C2H4Cl2Pt (P-1): calculated and measured properties

### Volume
| source | value | notes |
|---|---|---|
| r²SCAN+rVV10 | 13.34 Å³/atom | calculated |
| expt. | 14.11 Å³/atom | 293 K, diffraction |